DFT results

rhombohedral ordered Mg0.2Cd0.8S in R3m, #160 was studied in optB88-vdW, where its computed min. direct gap equals 1.240 eV.

tetragonal CdSiN2 in I-42d, #122 (+2.4% isotropic strain within the (001) plane) was studied in DD-RSH-CAM, where its computed min. direct gap equals 3.964 eV.

Within HSE06, trigonal ordered Mg0.25Cd0.75Te in P3m1, #156 is found to have a computed min. direct gap of 1.834 eV.

Ba2PdO4 in Cmmm was studied in LDA (VWN) (remark: doubtful: the gap is so narrow that the bands may be crossed or inverted), where its computed min. direct gap equals 0.246 eV.

tetragonal Cs2PbCl2At2 in I4/mmm, #139 (+2% uniaxial deformation along [110]) was studied in MS2, where its computed min. direct gap equals 2.361 eV.

LiMgAgTe2 in I-4m2 was studied in HSE06, where its computed min. direct gap equals 1.762 eV and its directionally averaged hole effective mass (harmonic mean) equals 0.488 m_0.

Within DD-r2SCANH, Au3TaSSe3 in R3m is found to have a computed min. direct gap of 1.968 eV.

Within r2SCAN, Cs2Cu2SSe in Amm2 is found to have a computed min. direct gap of 1.792 eV.

tetragonal ScGa2AlN4 in P-4m2, #115 was studied in HSE06, where its computed min. direct gap equals 3.798 eV.

monoclinic Tl3TeCl in C2/m, #12 was studied in rVV10, where its computed min. direct gap equals 0.561 eV.

ferroelectric LiNbO3 in R3c (+2.4% uniaxial strain along [0001]) was studied in GW (G₀W₀@HSE06), where its computed min. direct gap equals 5.644 eV. When unstrained LiNbO3 (R3c) is measured, the smallest direct gap is 3.8 eV (single crystal, optical absorption).

Within PBEsol, monoclinic In3GaAlN5 in Cm, #8 (at 4 GPa) is found to have a computed min. direct gap of 0.521 eV.

Within SCAN+rVV10, tetragonal Li3PO4 in I-42m, #121 is found to have a computed min. direct gap of 7.458 eV. Experiment gives Li3PO4 (Pnma) an optical gap of 8.37 eV (single crystal, 78 K, optical absorption edge at K = 100 cm-1).

monoclinic BaSr2ZnTe4 in P2/m, #10 was studied in MN15, where its computed min. direct gap equals 2.310 eV.

Within HSE12s, CdPbF6 in R-3 is found to have a computed min. direct gap of 4.703 eV.

tetragonal Sr2OTe in P4/nmm, #129 (at the lattice parameters of Ba2OTe) was studied in r2SCAN, where its computed min. direct gap equals 2.594 eV.

monoclinic LuInF4 in C2/c, #15 was studied in DD-RSH-CAM, where its computed min. direct gap equals 4.792 eV.

rhombohedral Ag2ZrTeO6 in R3, #146 was studied in RS-DDH+SOC, where its computed min. direct gap equals 3.183 eV.

Within rSCAN, B1 AgCl (-0.8% uniaxial deformation along [111]) is found to have a computed min. direct gap of 3.478 eV. Experimentally, unstrained AgCl (Fm-3m) has a smallest direct gap of 5.15 eV (single crystal, direct transition at zone centre).

Within HISS, tetragonal AgAlSiSe4 in I-4, #82 (+1% uniaxial deformation along [001]) is found to have a computed min. direct gap of 3.709 eV.

tetragonal ordered Ba0.25Ca0.75Se in P4/mmm, #123 (at 6 GPa) was studied in HSE06, where its computed min. direct gap equals 2.575 eV.

monoclinic Pb6SSe5 in C2/m, #12 was studied in r2SCANh, where its computed min. direct gap equals 0.914 eV.

Within revTPSS, InGa2Al2As5 in I-4m2 (-1.5% uniaxial strain along [110]) is found to have a computed min. direct gap of 0.767 eV.

Within HSE06, rhombohedral NaLaSSe in R3m, #160 is found to have a computed min. direct gap of 3.679 eV and a directionally averaged hole effective mass (harmonic mean) of 1.001 m_0.

tetragonal Ag2CdZrS4 in I-42m, #121 was studied in DD-r2SCANH, where its computed min. direct gap equals 2.928 eV.

Within HSE06, rhombohedral TeO3 in R-3c, #167 (-3% biaxial strain in (0001), no Poisson relaxation) is found to have a computed min. direct gap of 3.435 eV, an E(ε) − E(0) of 15.71 meV/atom and an average in-plane stress (tensile positive) of -7.311 GPa.

Within PBEsol, Mg2BeP2 in P3m1 (remark: doubtful: this method may have relaxed the cell to another structure than the given one) is found to have a computed min. direct gap of 2.053 eV.

trigonal InGaAlN3 in P3m1, #156 was studied in r2SCANh, where its computed min. direct gap equals 1.862 eV.

Within PBEsol, Cd4Zn3S6Se in R3m (+1% biaxial strain in the (0001) plane, other dimensions held) is found to have a computed min. direct gap of 0.657 eV.

monoclinic Sb2SO6 in C2/c, #15 (-0.75% isotropic strain within the (010) plane) was studied in HSE06, where its computed min. direct gap equals 4.521 eV.

cubic AlN in F-43m, #216 (+0.75% uniaxial deformation along [111]) was studied in PBEsol, where its computed min. direct gap equals 4.003 eV. As measured, AlN (F-43m) has a smallest direct gap of 5.93 eV (film, spectroscopic ellipsometry).

tetragonal RbLi2BN2 in I4/mmm, #139 (at the lattice parameters of KLi2BN2) was studied in r2SCAN+D3(BJ), where its computed min. direct gap equals 4.298 eV.